DFT results

At the DFT (PBE) level, TlLiS2 in I-42d, tetragonal shows a volume of 24 Å³ per atom.

At the r2SCAN meta-GGA level, MnRh2S4 in Fd-3m shows a volume of 18 Å³ per atom.

At the rev-vdW-DF2 level, cesium hexabromoselenate(IV) in Fm-3m, cubic shows a volume of 34 Å³ per atom.

According to r2SCAN+rVV10, Zn2P2S6 in P-1 has a volume of 21 Å³ per atom.

According to r2SCAN meta-GGA, K2AgCoF6 in Fm-3m has a volume of 14 Å³ per atom.

According to r2SCAN+rVV10, CuEuRb2Cl6 in I4/mmm, tetragonal has a volume of 28 Å³ per atom.

At the r2SCAN+rVV10 level, IrNaCs2I6 in Fm-3m, cubic shows a volume of 39 Å³ per atom.

At the r2SCAN+U level, Tl2NiPdF6 in Fm-3m shows a volume of 15 Å³ per atom.

According to r2SCAN+U, Co3SrI8 in P-3m1, trigonal has a volume of 36 Å³ per atom.

At the r2SCAN+rVV10 level, IrSeBr in Pnma shows a volume of 22 Å³ per atom.

According to r2SCAN meta-GGA, MgLuYbSi2 in Cmmm, orthorhombic has a volume of 21 Å³ per atom.

As measured, B2O3 (P3121) has a volume of 9.05 Å³/atom (diffraction). According to DFT (PBE), diboron trioxide in C2, monoclinic has a volume of 29 Å³ per atom.